{"formula": "rhodochrosite (MnCO3)", "case": "(0001)-layered antiferromagnetic order", "xc": "GGA-PBE", "net spin moment [Bohr magnetons per atom]": 0.0}
{"formula": "B20 MnSi", "xc": "GGA-PBE", "net spin moment [Bohr magnetons per atom]": 0.5, "lab value": "saturation moment per atom = 0.2 μB (cubic B20, single crystal, SQUID magnetometry)"}
{"formula": "La2FeAlO6", "sg": "P4/mmm", "case": "at 10 GPa", "xc": "GGA-PBE", "net spin moment [Bohr magnetons per atom]": 0.2}
{"formula": "tetragonal V2RuFe", "sg": "P4/mmm", "case": "(100)-plane biaxial strain: +1.6%, cell clamped out of plane", "xc": "GGA-PBEsol", "net spin moment [Bohr magnetons per atom]": 0.3}
{"formula": "tetragonal GdYN2", "sg": "P4/mmm", "xc": "WC", "net spin moment [Bohr magnetons per atom]": 1.7}
{"formula": "rhombohedral Ti2AlRuO6", "sg": "R3", "xc": "GGA-PBEsol", "net spin moment [Bohr magnetons per atom]": 0.1}
{"formula": "NaCl-type CeP", "xc": "PBE+D3", "net spin moment [Bohr magnetons per atom]": 0.2}
{"formula": "orthorhombic ZrFe6Si6", "sg": "Cmmm", "xc": "GGA-PBEsol", "net spin moment [Bohr magnetons per atom]": 0.0}
{"formula": "monoclinic AgVO2F2", "sg": "P2_1/m", "xc": "PBE+U", "net spin moment [Bohr magnetons per atom]": 0.0}
{"formula": "orthorhombic CrFePtPd", "sg": "Pmm2", "case": "[001]–[010] shear strain: +3.38%", "xc": "GGA-PBEsol", "net spin moment [Bohr magnetons per atom]": 0.0}
{"formula": "monoclinic Na3FeO3", "sg": "P2_1/c", "xc": "r²SCAN", "net spin moment [Bohr magnetons per atom]": 0.0}
{"formula": "cubic KEuHfWO6", "sg": "F-43m", "case": "3 GPa", "xc": "GGA-PBEsol", "net spin moment [Bohr magnetons per atom]": 0.7}
{"formula": "orthorhombic VSe", "sg": "Cmcm", "case": "(001) biaxial strain, ε = +3%", "xc": "GGA-PBEsol", "net spin moment [Bohr magnetons per atom]": 0.0}
{"formula": "orthorhombic Sr3Mo2CoO9", "sg": "Cmcm", "xc": "r²SCAN", "net spin moment [Bohr magnetons per atom]": 0.1}
{"formula": "monoclinic CrTiCN", "sg": "Cm", "case": "(001) biaxial strain, ε = +1.2%", "xc": "GGA-PBEsol", "net spin moment [Bohr magnetons per atom]": 0.0}
{"formula": "tetragonal RuCoNi", "sg": "I4mm", "xc": "LDA", "remark": "doubtful", "net spin moment [Bohr magnetons per atom]": 0.0}